Computed values

Nb1 P1 Se1 Te3 [No. 3] | r2SCAN+rVV10 | V/N: 26 Å3/atom
C1 Mo4 P2 [No. 55] | r2SCAN meta-GGA | V/N: 14 Å3/atom
Cr3 Mn2 O10 [No. 136] | r2SCAN+U | V/N: 9 Å3/atom
Ag2 Sc1 Sn1 [No. 129] | r2SCAN meta-GGA | V/N: 20 Å3/atom
C2 Ga1 Mn2 Ti1 [No. 194] | r2SCAN meta-GGA | V/N: 11 Å3/atom
Eu2 Se5 Y2 [No. 15] | r2SCAN meta-GGA | V/N: 29 Å3/atom
AgMg2F6 [P42/mnm] | r2SCAN meta-GGA | V/N: 12 Å3/atom
Bi1 Li5 O1 [No. 129] | r2SCAN meta-GGA | V/N: 17 Å3/atom
Ca1 O2 V1 [No. 227] | r2SCAN meta-GGA | V/N: 11 Å3/atom
Ba1 Ga3 La5 [No. 26] | r2SCAN meta-GGA | V/N: 33 Å3/atom
orthorhombic LaVO3 | r2SCAN+U | V/N: 12 Å3/atom; vs measured: volume 12.08 Å³/atom (diffraction)
Mg1 Ni2 Pd9 Te2 [No. 123] | GGA-PBEsol | V/N: 16 Å3/atom
Ca3O2 [Cmcm] | r2SCAN meta-GGA | V/N: 20 Å3/atom
Be3 Hf1 Mn2 [No. 191], no spin | r2SCAN meta-GGA | V/N: 11 Å3/atom
Ba1 Ni3 Se4 [No. 12] | r2SCAN meta-GGA | V/N: 24 Å3/atom
Al1 Ca3 Sb4 Sc1 [No. 161] | r2SCAN+rVV10 | V/N: 29 Å3/atom
Ga2 O4 Se1 Ti1 [No. 1] | r2SCAN+U+rVV10 | V/N: 14 Å3/atom
Ca1 O12 Sn3 Ta2 [No. 13] | r2SCAN+rVV10 | V/N: 12 Å3/atom
Ni1 O5 V2 [No. 2] | r2SCAN+U | V/N: 11 Å3/atom
Ag2 In1 Sc1 Te4 [No. 82] | r2SCANh | V/N: 34 Å3/atom
Ge2 O6 Sr1 V1 [No. 5] | r2SCAN+U | V/N: 13 Å3/atom
Ba1 Ni1 Te3 [No. 14] | r2SCAN meta-GGA | V/N: 32 Å3/atom
Au1 O2 P1 Sr3 [No. 51] | r2SCAN meta-GGA | V/N: 21 Å3/atom
Fe1 Ir1 V2 [No. 63], no spin | r2SCAN meta-GGA | V/N: 13 Å3/atom
Mg4TaN4 [C2] | r2SCAN meta-GGA | V/N: 12 Å3/atom
Ge1 S4 Zn2 [No. 82] | r2SCAN meta-GGA | V/N: 21 Å3/atom
Co1 Sb2 Ti1 Zn1 [No. 39] | r2SCAN+rVV10 | V/N: 20 Å3/atom
Ir1 O6 Ru2 [No. 58] | r2SCAN meta-GGA | V/N: 11 Å3/atom
Mn1 Ni1 O2 [No. 51] | r2SCAN+U | V/N: 10 Å3/atom
As2 Au2 Ca1 Sr1 [No. 58] | r2SCAN meta-GGA | V/N: 24 Å3/atom
CuIn2GeO6 [Pbca] | r2SCAN meta-GGA | V/N: 11 Å3/atom
Ge1 Hf6 [No. 45] | r2SCAN meta-GGA | V/N: 21 Å3/atom